Computed values

crystal & symmetry & case & observed & theory & remark & result \\
\hline
Cr2AlN & P63/mmc, hexagonal & - & - & AM05+SOC & - & theoretical band gap 0.00 eV \\
Fe3Co4Mn3 & P3m1 & - & - & r2SCAN & - & formation energy 0.15 eV per atom \\
CsZn4Bi2As & P4/mmm & - & - & r2SCAN & doubtful: the cell is unstable against strain in DFT & bulk modulus 29 GPa \\
SnCd5Se3TeS2 & Cm, monoclinic & +3% shear deformation between [010] and [100] & - & r2SCAN & - & mean distance to the nearest neighbour 2.775 Å; shortest distance from Sn to its first shell of neighbours 2.828 Å; longest distance from Sn to its first shell of neighbours 2.953 Å \\
Cu2GeTe3 & Imm2 & +1% uniaxial strain along [001] & Cu2GeTe3 (Imm2): a = 4.212 Å (X-ray powder diffraction, on the paper's own axes); unstrained Cu2GeTe3 (phase not stated): density 6.13 g/cm³ (300 K) & r2SCAN & - & lattice constant a 4.268 Å; lattice constant b 12.62 Å; lattice constant c 5.991 Å; density 5.998 g/cm³; mean distance to the nearest neighbour 2.568 Å; shortest distance from Ge to its first shell of neighbours 2.616 Å \\
Y3PdNiCuSi3 & P-6, hexagonal & +1.2% (0001) biaxial strain & - & HISS & - & density of states within about 0.2 eV of the Fermi level 0.210 states/eV per atom; energy relative to the unstrained cell 2.657 meV/atom; mean in-plane stress, positive in tension 2.042 GPa \\
delta′-Ti2N & I41/amd, tetragonal & +2.4% strain along [001], no Poisson relaxation & - & rSCAN & - & theoretical band gap 0.00 eV \\
Mg2Ta2O7 & C2/m, monoclinic & -0.5% uniaxial deformation along [100] & - & r2SCAN & - & lattice constant a 6.520 Å; lattice constant b 8.778 Å; lattice constant c 5.300 Å; density 5.833 g/cm³; mean distance to the nearest neighbour 1.895 Å; shortest distance from Mg to its first shell of neighbours 2.007 Å \\
RbTaH6 & Pmmm, orthorhombic & P = 2.5 GPa & - & LDA & - & density of states within about 0.2 eV of the Fermi level 0.273 states/eV per atom \\
Nb3Ru5Ni4 & Pmmm, orthorhombic & (100)-plane biaxial strain: -3%, cell clamped out of plane & - & r2SCAN & - & mean distance to the nearest neighbour 2.572 Å; shortest distance from Nb to its first shell of neighbours 2.554 Å; longest distance from Nb to its first shell of neighbours 2.657 Å \\
Au7Cu2 & C2/m, monoclinic & - & - & AM05 & - & theoretical band gap 0.00 eV \\
In2AlP3 & I4/mmm, tetragonal & in the In2AlAs3 lattice & - & r2SCAN & - & mean distance to the nearest neighbour 2.670 Å; mean distance from the P site to its 6 nearest neighbours 2.781 Å \\